BiSbSe2Te, isolated sheet, in-plane ε_xx = ε_yy = -2% | PBE0@PBE | computed E_g 2.03 eV
delafossite AuAlO2 in R-3m, #166 | HSE | computed smallest valence-to-conduction band gap at the same k-point 2.807 eV
monoclinic Sn2SeTe in C2/m, #12 | rev-vdW-DF2 | average nearest-neighbor distance at the 5-coordinate Sn site 3.063 Å
monoclinic ZnNiSi2O6 in C2/c, #15 | GGA-PBE | crystal density 4.088 g/cc | average nearest-neighbor distance 1.710 Å | unit-cell parameter a 9.831 Å | b 9.161 Å | lattice constant c 5.346 Å | β (conventional cell) 111.2 deg
orthorhombic CrW3C2N2 in Fmm2, #42, biaxial ε_∥ = -2.4%, (001) plane | GGA-PBE | electronic density of states near the Fermi level (within about 0.2 eV) 0.376 states/eV per atom | E_strain 32.82 meV atom⁻¹ | mean in-plane stress σ_∥ (positive = tensile) -23.20 GPa
CoNiSi2 in Pmc21, -2.4% biaxial strain in the (001) plane, other dimensions held | GFN1-xTB (tight binding) | E_strain 12.19 meV atom⁻¹ | mean in-plane stress σ_∥ (positive = tensile) -6.695 GPa
orthorhombic TaW2MoS8 in Pmm2, #25, +2.4% uniaxial deformation along [100] | optB86b-vdW | electronic density of states near the Fermi level (within about 0.4 eV) 0.220 states/eV per atom | E_strain 6.475 meV atom⁻¹ | σ (uniaxial, tension positive) 4.679 GPa
monoclinic W4SSe7 in Cm, #8, +3% [100] uniaxial strain, lateral dimensions fixed | r2SCAN+rVV10 | E_strain 2.027 meV atom⁻¹ | σ (uniaxial, tension positive) 1.047 GPa
cubic AgI in F-43m, #216, sphalerite-type input structure | DFT-LDA (remark: doubtful: it includes the strain energy of another functional's geometry) | total energy with respect to the P4/nmm structure 9.46 meV atom⁻¹
K2NiF4-type Ba2ZrS4, biaxial ε_∥ = +1%, (001) plane | PET-OMAD-S (machine-learned potential) | lowest Γ-point phonon frequency excluding acoustic modes (imaginary reported as negative) 31.54 cm-1
B1 SiC, biaxial ε_∥ = +2%, (001) plane | non-SCC DFTB (tight binding) | E_strain 39.71 meV atom⁻¹ | mean in-plane stress σ_∥ (positive = tensile) 26.35 GPa
cubic Ta3Sn in Pm-3n, #223 | r²SCAN | electronic density of states near the Fermi level (within about 0.2 eV) 1.117 states/eV per atom
Hg2CuTi-type Ti2CoSi, biaxial ε_∥ = -2%, (001) plane | DFT-LDA | largest local magnetic moment (spin contribution) 1.157 Bohr magnetons | E_strain 7.572 meV atom⁻¹ | mean in-plane stress σ_∥ (positive = tensile) -4.131 GPa
tetragonal PtPdAu6 in P4/mmm, #123 | MACE-MPA-0 (machine-learned potential) | average volume per atom 17.4 Å³/atom
trigonal GaAlAs2 in P3m1, #156 | GGA-PBEsol | lowest Γ-point phonon frequency excluding acoustic modes (imaginary reported as negative) 60.49 cm-1
orthorhombic Al5P4As in Imm2, #44 | optB88-vdW | hole conductivity effective mass (directional harmonic mean) 0.460 m0
trigonal Ni2AgSn2 in P3m1, #156 | GGA-PBE | average volume per atom 17.7 Å³/atom
hexagonal Li6CSe in P-6m2, #187 | GGA-PBE | heat of formation -0.25 eV atom⁻¹
orthorhombic Zn3STe2 in C222, #21, biaxial ε_∥ = +1.2%, (001) plane | GGA-PBE | average electron effective mass 0.09 m0
Ga2AlN3 in P3m1, +2.4% biaxial strain in the (10-10) plane | GGA-PBE | average volume per atom 11.8 Å³/atom
In6Se5S, sheet | GGA-PBEsol | unit-cell parameter a 6.876 Å | average nearest-neighbor distance 2.602 Å | vertical distance between the top and bottom atoms 5.376 Å
orthorhombic CuTaS3 in Pnma, #62, biaxial ε_∥ = -2%, (001) plane | r2SCAN0 (remark: doubtful: the step to a band edge, which was taken from another method's bands, may not hold here) | computed smallest valence-to-conduction band gap at the same k-point 1.831 eV; vs experiment: CuTaS3 (Pnma): optical gap 1.0 eV (roughly, at an unstated temperature, by diffuse reflectance, on a powder)
tetragonal La2FeAlO6 in P4/mmm, #123 | r²SCAN | net spin moment 0.47 μ_B/atom
orthorhombic InB7N8 in Imm2, #44 | r2SCAN+D4 | computed E_g 0.57 eV
tetragonal Ni3Fe in I4/mmm, #139 | SevenNet-l3i5 (machine-learned potential) | average volume per atom 11.0 Å³/atom; vs experiment: Ni3Fe (Pm-3m): volume 11.14 Å³/atom (diffraction)
alpha-NiS in P63/mmc, #194 | SevenNet-l3i5 (machine-learned potential) | heat of formation -0.28 eV atom⁻¹; vs experiment: formation enthalpy -92.8 kJ/mol, or -0.481 eV/atom (NiAs type, 298 K)
monoclinic Ge3Si3N8 in Pm, #6, -3% [001] uniaxial strain, lateral dimensions fixed | PBE0@PBE | computed E_g 5.79 eV
hexagonal BP in P-6m2, #187 | rev-vdW-DF2 (remark: without LO-TO splitting) | maximum zone-center phonon frequency (no LO-TO splitting) 965 cm-1; vs experiment: BP (zinc blende, F-43m): highest zone-centre phonon 794 cm⁻¹ (300 K, Raman scattering)
monoclinic PtPd4CoSi3 in Pm, #6 | GGA-PBEsol | net spin moment 0.09 μ_B/atom
Hg2SeTe in P-4m2 | GGA-PBE | unit-cell parameter a 4.574 Å | lattice constant c 6.438 Å | crystal density 7.491 g/cc | average nearest-neighbor distance 2.771 Å | shortest Hg–X distance (X in the first shell) 2.745 Å | distance from Hg to its farthest first-shell neighbor 2.850 Å
alpha-Bi, at 6 GPa | PW91 (remark: doubtful) | electronic density of states near the Fermi level (within about 0.2 eV) 0.070 states/eV per atom | polarization-averaged intraband plasma energy 3.381 eV | intraband plasma energy for polarisation parallel to the basal plane 3.833 eV | ρ_0λ averaged over transport directions 45.88 10⁻¹⁶ Ω m² | ab-plane ρ × λ 36.80 10⁻¹⁶ Ω m² | bulk resistivity × MFP, c direction 90.57 10⁻¹⁶ Ω m²
rhombohedral LaIr3 in R-3m, #166, at 12 GPa | SCAN | electronic density of states near the Fermi level (within about 0.4 eV) 0.822 states/eV per atom